| formula | space group | theory | result | measured |
|---|---|---|---|---|
| orthorhombic rubidium metaphosphate | P2_12_12_1 | r²SCAN | formation energy -2.44 eV per atom | RbPO3 (P21/c): formation enthalpy = -1237 kJ/mol (298.15 K, National Bureau of Standards evaluation of decomposition pressures) |
| orthorhombic yttrium germanide Y3Ge | Cmcm | r²SCAN | density 4.92 g/cm³; cohesive energy 4.65 eV/atom; states at Fermi level 0.52 per eV per atom | - |
| wurtzite cobalt(II) oxide | P6_3mc | r2SCAN+U | largest atomic moment 2.46 μB; magnetisation 0.00 T; lead of parallel spins over the best other order -55.8 meV per magnetic atom | CoO (rock salt, Fm-3m): ordered moment = 3.8 μB (for Co) |
| trigonal gallium nitride Ga3N2 | P3m1 | r²SCAN | volume 12.9 Å³ per atom | - |